First-principles data

lead(II) chromate (PbCrO4) (space group Cmmm, #65), (010) facet, thickness t = 6.7 Å
functional: PBEsol
mean NN distance: 1.949 angstrom
slab thickness d between the centres of the outermost atoms: 5.852 angstrom
minimum nearest-neighbour distance: 1.830 angstrom

PdNb2S6 (space group C2/m), sheet, 1 layer
functional: r2SCAN
workfunction: 5.7 eV

B2NP (space group R3m, #160), neutral vacant P site, 28-atom supercell, elemental reference states
functional: PET-OMat-S (machine-learned potential)
energy of formation: 2.1 eV

SnPt2S2Te4, sheet
functional: LAK
VBM depth below vacuum: 5.6 eV

NbSnS4 (space group P2/m, #10)
functional: PBE+D3(BJ)
bulk modulus K: 39 GPa

NbTi3O8 (space group Cmmm, #65), neutral vacant O site (site 2 of 3), simulation box of 24 atoms
functional: r2SCAN
mean outward NN displacement Δr around the defect: 0.347 angstrom
displacement d_max of the most displaced host atom: 0.404 angstrom

NaLi3F4 (space group Pm-3m, #221)
functional: r2SCAN+rVV10
computed bandgap energy: 9.0 eV

Al2PSb(11-20) slab (space group R3m, #160), thickness t = 8.2 Å
functional: rSCAN
VBM depth below vacuum: 5.4 eV

NbWCN (space group P3m1), (11-20) surface, 5.8 Å film
functional: r2SCAN+SOC
remark: doubtful: it includes the strain energy of another functional's geometry
E_surf: 3.4 J/m2

TiWS4 (space group Cm, #8)
functional: GFN1-xTB (tight binding)
remark: doubtful: it relaxed to a cell whose proportions differ from the given one's by over 8%
mean density of states in a window of roughly ±0.4 eV centred on EF: 0.551 states/eV per atom

WMoGe2Si2 (space group P4mm, #99)
functional: PBEsol
bulk modulus K: 206 GPa

MoSeTe (space group R3m, #160)
functional: LDA
remark: doubtful: it includes the strain energy of another functional's geometry
enthalpy of formation: -0.4 eV/atom

3C-metallic silver(111) slab, thickness t = 11.7 Å
functional: WC
mean density of states in a window of roughly ±0.2 eV centred on EF: 0.277 states/eV per atom

β-Ge3N4 (space group P63/m), neutral N interstitial, 42-atom cell
functional: PBEsol
computed max. energy gap near EF: 0.700 eV
computed energy gap between occupied and unoccupied states: 0.700 eV

FeB-type hafnium monosilicide(001) slab, thickness t = 13.0 Å
functional: PW91
mean density of states in a window of roughly ±0.2 eV centred on EF: 0.610 states/eV per atom

CoNi2Si6(11-20) slab (space group P-3m1, #164), thickness t = 5.7 Å
functional: PBE
mean NN distance: 2.324 angstrom
slab thickness d between the centres of the outermost atoms: 4.020 angstrom
minimum nearest-neighbour distance: 2.304 angstrom

alpha-quartz silicon(IV) oxide(0001) slab (space group P3121, #152), thickness t = 7.3 Å
functional: HSE06@PBE
computed min. direct gap: 5.556 eV
measured: bulk SiO2 (P42/mnm): optical gap 8.75 eV (single crystal, 290 K, optical absorption threshold)

yttrium orthotantalate (YTaO4) (space group C2/m, #12), Hf replacing Ta, 25% Hf substitution
functional: r2SCAN
total magnetic moment per cell: 1 μ_B
max. atomic spin moment ms: 0.426 μ_B

GeSSe (space group P2/m, #10), freestanding sheet, 2-layer stack
functional: PBE+D3(BJ)
workfunction: 5.7 eV

chalcostibite copper antimony disulphide(100) slab, thickness t = 9.2 Å
functional: PBE
VBM depth below vacuum: 4.5 eV
measured: CuSbS2 (Pnma): ionisation energy 4.98 eV (XPS)

Hf2PtNiSn2 (space group R3m, #160)
functional: PBEsol
unit cell dimension a: 4.368 angstrom
unit-cell edge length c: 21.39 angstrom
calculated density: 11.95 g cm⁻³
mean NN distance: 2.631 angstrom
minimum nearest-neighbour distance: 2.592 angstrom

NiCu2(001) slab (space group Immm, #71), thickness t = 11.2 Å
functional: r2SCAN
remark: doubtful: it includes the strain energy of another functional's geometry
E_surf: 1.9 J/m2

Fe3Pt, thin film exposing the (111) face, thickness of about 9 Å, with substitution of the outermost Fe by Mn
functional: PBE
remark: doubtful
mean density of states in a window of roughly ±0.2 eV centred on EF: 1.124 states/eV per atom
DOS spin polarization near EF: -58.08 %

TiNbO4(100) slab (space group Cmmm, #65), thickness t = 13.2 Å
functional: MACE-MPA-0 (machine-learned potential)
E_surf: 0.5 J/m2